DFT results

MgNbOsGa (#216) by MS1 -> theoretical E_gap 0.55 eV
RhCu3 (#139), Ag_Cu center (site 1 of 2), 1 in 24 by GGA-PBEsol -> electronic density of states near the Fermi level (within about 0.4 eV) 0.889 states/eV per atom
LaTa2Fe3 (#123), (110)-oriented surface, 4.3 Å film by r²SCAN -> magnetization M 0.56 μ_B/atom
gadolinium oxychloride (GdOCl) (#129), (100)-oriented surface, 3.9 Å film by GGA-PBEsol -> magnetization M 2.33 μ_B/atom
Sc2FePt (P4/mmm), (110) surface, 9.0 Å film by GGA-PBEsol -> surface energy γ 1.82 J/m²
CrIr2Rh (I-4m2), (100) surface, 5.6 Å film by r²SCAN+rVV10 -> magnetization M 0.63 μ_B/atom
RuO2 (P42/mnm) by MACE-MPA-0 (machine-learned potential) -> volume per atom 11.0 A^3/atom [lab value: volume = 10.46 Å³/atom (diffraction)]
wolframite-type magnesium molybdate, vanadium dopant on a molybdenum site, 1 in 4 by GGA-PBEsol -> total spin magnetic moment of the cell 1 Bohr magnetons, highest spin moment of any atom 0.183 Bohr magnetons
GeNO2 (#6), V_N[0] center (site 1 of 2), 32-atom cell, from the pure elements by r²SCAN+D3(BJ) -> formation energy E_f 4.75 eV
YTaN2O (Pmc21), (110) surface, 9.0 Å film by HISS -> IP 5.35 eV
BaMn3As3 (#176), (0001)-oriented surface, 4.1 Å film by GGA-PBEsol -> IP 4.63 eV
Pd2Au7 (P-31m) by PET-OMAD-S (machine-learned potential) -> B0 171 GPa
BaAgBi (#194), Ca_Ba center, 1 in 8 by MACE-MPA-0+D3(BJ) (machine-learned potential) -> substitutional energy 0.48 eV
Mo4GaGeC2 (#187), (11-20)-oriented surface, 7.7 Å film by HSE06 (remark: doubtful: it includes the strain energy of another functional's geometry) -> surface energy γ 2.27 J/m²
CsRbCaCl4 (#107) by GAM -> theoretical Eg^dir 4.920 eV
ZrTaSi (P4/nmm), (100) surface, 3.8 Å film by vdW-DF3-opt2 -> electronic density of states near the Fermi level (within about 0.2 eV) 1.178 states/eV per atom